First-principles data

As measured, MgSiN2 (Pna21) has a band gap of 5.6 eV (wurtzite-type superstructure, orthorhombic, powder, X-ray absorption and emission spectroscopy). When orthorhombic MgSiN2 [Pna21] is calculated with HSE03, the computed widest gap near the Fermi level is 5.271 eV and the computed gap between filled and empty levels is 5.271 eV.
When a neutral vacant sulfur site (site 2 of 4) in ordered Hg<sub>0.4</sub>Zn<sub>0.6</sub>S<sub>0.8</sub>Se<sub>0.2</sub> [#8] (30-atom host supercell) is calculated with HSE06@PBE, the computed widest gap near the Fermi level is 2.031 eV and the computed gap between filled and empty levels is 2.031 eV.
Experiment gives Mg0.25Zn0.75O (alloy, wurtzite, P63mc) a band gap of 3.8 eV (film, 300 K, optical absorption). We ran PBE on a nitrogen substitutional on oxygen (site 1 of 4) in ordered Mg<sub>0.25</sub>Zn<sub>0.75</sub>O [#156] (substitution level 1/16) (remark: doubtful: the moment doesn't fit the electron count, so bands are partly filled on this k-mesh) and found that its computed widest gap near the Fermi level is 0.816 eV and its computed gap between filled and empty levels is 0.000 eV.
We ran HSE06@PBE on AgNaF<sub>2</sub> [#6] and found that its computed widest gap near the Fermi level is 2.492 eV and its computed gap between filled and empty levels is 2.492 eV.